{"formula": "intermetallic Nb3VMo", "sg": "C2/m", "xc": "DFT-r2SCAN", "cell volume per atom [Å^3/atom]": 16.8}
{"formula": "EuAcAl3O7 (europium actinium aluminum oxide)", "sg": "P21", "xc": "DFT-r2SCAN", "cell volume per atom [Å^3/atom]": 14.0}
{"formula": "SnP2Se3S3", "sg": "R3", "xc": "r2SCAN+rVV10", "cell volume per atom [Å^3/atom]": 24.5}
{"formula": "C18H10Ca2CuO14", "sg": "P-1", "xc": "r2SCAN+rVV10", "cell volume per atom [Å^3/atom]": 10.1, "measured": "volume 10.48 Å³/atom (296 K, diffraction)"}
{"formula": "Li2VPN4", "sg": "I-4", "xc": "DFT-r2SCAN", "cell volume per atom [Å^3/atom]": 10.4}
{"formula": "Y4Sn2Sb", "sg": "I-42d", "xc": "DFT-r2SCAN", "cell volume per atom [Å^3/atom]": 28.4}
{"formula": "Tl3Mn2CrS6 (thallium manganese chromium sulfide)", "sg": "C2/m", "xc": "DFT-r2SCAN", "cell volume per atom [Å^3/atom]": 20.9}
{"formula": "AuScO2 (gold scandium oxide)", "sg": "P63/mmc", "xc": "DFT-r2SCAN", "cell volume per atom [Å^3/atom]": 13.8}
{"formula": "Ba3Sc2ZrO9 (barium scandium zirconium oxide)", "sg": "P-3m1", "xc": "DFT-r2SCAN", "cell volume per atom [Å^3/atom]": 14.7}
{"formula": "potassium oxopentachloromolybdate(V) (K2MoOCl5)", "sg": "I4mm", "xc": "r2SCAN+U+rVV10", "cell volume per atom [Å^3/atom]": 24.7, "measured": "K2MoOCl5 (Pnma): volume 25.21 Å³/atom (diffraction)"}
{"formula": "W4Pt5Cu", "sg": "P4/mmm", "xc": "DFT-r2SCAN", "cell volume per atom [Å^3/atom]": 14.9}
{"formula": "SrPdGeO5", "sg": "C2/c", "xc": "DFT-r2SCAN", "cell volume per atom [Å^3/atom]": 12.8}
{"formula": "K2ZrWN4", "sg": "I-4", "xc": "DFT-r2SCAN", "cell volume per atom [Å^3/atom]": 18.6}
{"formula": "intermetallic Y2NiGa", "sg": "P21/m", "xc": "DFT-r2SCAN", "cell volume per atom [Å^3/atom]": 21.9}
{"formula": "LaMg3As3 (lanthanum magnesium arsenide)", "sg": "R-3", "xc": "r2SCAN+rVV10", "cell volume per atom [Å^3/atom]": 25.6}
{"formula": "V2RuGe (vanadium ruthenium germanide)", "sg": "P21/m", "xc": "DFT-r2SCAN", "cell volume per atom [Å^3/atom]": 13.3}
{"formula": "intermetallic Ba6SrMg", "sg": "I4/mmm", "xc": "DFT-r2SCAN", "cell volume per atom [Å^3/atom]": 58.8}
{"formula": "intermetallic Ba2Ag3SnBi4", "sg": "P-4m2", "xc": "r2SCAN+rVV10", "cell volume per atom [Å^3/atom]": 30.5}
{"formula": "intermetallic Hf3FeNi12", "sg": "P4/mmm", "xc": "DFT-r2SCAN", "cell volume per atom [Å^3/atom]": 12.2}
{"formula": "intermetallic Hf2V3Fe", "sg": "P63/mmc", "xc": "DFT-r2SCAN", "cell volume per atom [Å^3/atom]": 15.7}
{"formula": "intermetallic In5Ga4Sn2", "sg": "C2/m", "xc": "DFT-r2SCAN", "cell volume per atom [Å^3/atom]": 24.8}
{"formula": "LiTlGa2Cl8 (lithium thallium gallium chloride)", "sg": "R-3", "xc": "r2SCAN+rVV10", "cell volume per atom [Å^3/atom]": 24.4}
{"formula": "intermetallic ScTi2Fe3", "sg": "P4/mmm", "xc": "DFT-r2SCAN", "cell volume per atom [Å^3/atom]": 14.7}
{"formula": "intermetallic LaRuZn2", "sg": "C2/c", "xc": "DFT-r2SCAN", "cell volume per atom [Å^3/atom]": 19.6}
{"formula": "Cs2MnP2Se6", "sg": "P21/c", "xc": "r2SCAN+rVV10", "cell volume per atom [Å^3/atom]": 29.8}
{"formula": "intermetallic TaRu3Ga2", "sg": "P4/mmm", "xc": "DFT-r2SCAN", "cell volume per atom [Å^3/atom]": 14.3}
{"formula": "Ca2AuZn", "sg": "P21/m", "xc": "DFT-r2SCAN", "cell volume per atom [Å^3/atom]": 25.7}
{"formula": "Ti5Ga3S", "sg": "P63/mcm", "xc": "DFT-r2SCAN", "cell volume per atom [Å^3/atom]": 15.8}
{"formula": "Y3CBi", "sg": "Cmcm", "xc": "DFT-r2SCAN", "cell volume per atom [Å^3/atom]": 24.3}
{"formula": "Fr2CrVS4 (francium chromium vanadium sulfide)", "sg": "Fddd", "xc": "r2SCAN+rVV10", "cell volume per atom [Å^3/atom]": 30.8}
{"formula": "FeScO3 (iron scandium oxide)", "sg": "Pnma", "xc": "r2SCAN+U", "cell volume per atom [Å^3/atom]": 10.3}
{"formula": "LiPt7", "sg": "Fm-3m", "xc": "DFT-r2SCAN", "cell volume per atom [Å^3/atom]": 14.8, "measured": "volume 14.41 Å³/atom (diffraction)"}